Simulation summary

MnNi3Ga [#65] was studied in DFT (r2SCAN), where its density equals 8.64 g/cm³, its energy above competing phases equals 22 meV/atom, its cohesive energy equals 4.31 eV/atom and its states at Fermi level equals 0.39 per eV per atom.
Within r2SCAN+rVV10, LiGaGe-type LiZnSb is found to have a density of 5.37 g/cm³, an energy above competing phases of -53 meV/atom and a cohesive energy of 2.46 eV/atom. Experimentally, LiZnSb (P63mc) has a density of 5.222 g/cm³ (GaGeLi type).
Within learned potential, on a structure that it relaxed and DFT didn't, the (101) L10 FeNi surface [#123] (slab: large) is found to have an adsorption energy of COOH by a learned potential, on a structure that it relaxed and DFT didn't of -0.98 eV, an adsorption energy of HCOO by a learned potential, on a structure that it relaxed and DFT didn't of -1.58 eV and an adsorption energy of COOH less that of HCOO by a learned potential, on a structure that it relaxed and DFT didn't of 0.60 eV.
Within r2SCAN+rVV10, Li2BeSiO4 [#7] is found to have a bulk modulus of 119 GPa.
the (100) Ba9In4 surface [#87] was studied in RPBE (remark: relaxed again to a volume 10% larger than its try's), where its adsorption energy of N by RPBE equals -0.67 eV.
BaMnO4 [#62] was studied in r2SCAN+rVV10, where its density equals 4.78 g/cm³, its energy above competing phases equals 2 meV/atom and its cohesive energy equals 5.10 eV/atom. As measured, it has a density of 4.85 g/cm³ (298 K).
Y2Co2Al [#71] was studied in DFT (r2SCAN), where its bulk modulus equals 86 GPa.
Within DFT (r2SCAN), CaMo16O44 [R-3] is found to have a density of 4.09 g/cm³, an energy above competing phases of 5 meV/atom, a cohesive energy of 5.73 eV/atom and a states at Fermi level of 0.17 per eV per atom.
NdRuAsO [#129] was studied in DFT (r2SCAN), where its shear modulus equals 52 GPa and its Young's modulus equals 134 GPa.
Rh5B4 [#194] was studied in DFT (r2SCAN), where its formation energy equals -0.41 eV per atom.
Within G0W0 with the Bethe-Salpeter equation (from r2SCAN), Ruddlesden-Popper Ca3Ti2O7 is found to have a theoretical optical gap by G0W0 and the Bethe-Salpeter equation of 3.95 eV, an energy of the lowest direct exciton by G0W0 and the Bethe-Salpeter equation of 4.01 eV and a theoretical binding energy of the exciton that the optical gap counts of 0.51 eV. When it is measured, the band gap is 3.94 eV (single crystal, 300 K, optical absorption).
Within a hydrogen-like model (on r2SCAN+rVV10's band mass), the Ga interstitial in ordered Hg0.5Cd0.5Se [#115] (remark: a hydrogen-like estimate) is found to have a defect's donor level, below the conduction-band bottom of 0.00 eV and a defect's deepest level, from the nearer band edge of 0.03 eV.
Within hybrid DFT (HSE06), AgCdAlTe3 [#20] is found to have a theoretical least direct gap of 1.87 eV and a theoretical band gap with spin-orbit coupling of 1.63 eV.
Within r2SCAN+rVV10, Li6AuIn [#166] (remark: 55% if the elements aren't told apart) is found to have a share of the equilibrium shape on its main form of face of 44 %.
MgAgAs-type ScAuSn (compare: mixture) was studied in DFT (PBEsol), where its band gap in PBEsol equals 0.14 eV.
ordered AlSb0.5P0.5 [#115] was studied in G₀W₀@r2SCAN (with r2SCAN's spin-orbit coupling added), where its theoretical least direct gap by G0W0 with spin-orbit coupling equals 1.38 eV and its theoretical excess of the least direct gap over the band gap by G0W0 with spin-orbit coupling equals 0.00 eV.
Within hybrid DFT (HSE06), In2TeSe4 [#87] is found to have a theoretical least direct gap of 2.20 eV and a theoretical band gap with spin-orbit coupling of 2.04 eV.
Within r2SCAN+rVV10, Mg2CdSe3 [#36] is found to have a theoretical least direct gap of 2.55 eV.
SrIrIn2 [#63] was studied in DFT (r2SCAN), where its shear modulus equals 28 GPa and its Young's modulus equals 73 GPa.
Within DFT (PBEsol), Zr4GaN2 [#194] is found to have a theoretical band gap of 0.00 eV.
Within DFT (r2SCAN), the (110) gamma-MgAgSb surface is found to have a surface energy of 0.68 J/m².
Within DFT (r2SCAN), TmNiSi2 [Cmcm] is found to have a shear modulus of 72 GPa and a Young's modulus of 184 GPa.
Within DFT (r2SCAN), AcMg2Si2 [#123] is found to have a shear modulus of 51 GPa and a Young's modulus of 122 GPa.
the (0001) TbThC surface [#160] was studied in r2SCAN+D4, where its surface energy equals 0.86 J/m².
Within G₀W₀@r2SCAN (with r2SCAN's spin-orbit coupling added), Sr8Sb5Cl [#82] is found to have a theoretical least direct gap by G0W0 with spin-orbit coupling of 1.73 eV and a theoretical excess of the least direct gap over the band gap by G0W0 with spin-orbit coupling of 0.00 eV.
Within DFT (r2SCAN), La8Ni16Zn8Al32C [Fmmm] (no spin) is found to have a density of 5.29 g/cm³, a cohesive energy of 4.23 eV/atom and a states at Fermi level of 0.318 per eV per atom.
Within r2SCAN+rVV10, TbAgAs2 [#62] is found to have a density of 8.51 g/cm³, an energy above competing phases of 13 meV/atom and a states at Fermi level of 0.12 per eV per atom.
A Cu substitutional on Cd in CdSnSbP [#9] was studied in the study of a defect (r2SCAN+rVV10, against HSE06's band edges), where its defect's formation energy in mid-gap, under the growth that favours it equals 0.45 eV.
Within DFT (r2SCAN), the (102) MgBeTe2 surface [#122] is found to have an adsorption energy of whole H2 in r2SCAN of -0.11 eV.
Sc15OsMo8O48 [Fmm2] was studied in r2SCANh, where its formation energy equals -2.95 eV per atom.
YFe2Al [#166] was studied in DFT (r2SCAN), where its formation energy equals -0.19 eV per atom.
A neutral vacancy on the S sublattice in olivine-type Mg2SiS4 (S-rich conditions) was studied in DFT (r2SCAN), where its formation energy equals 3.09 eV.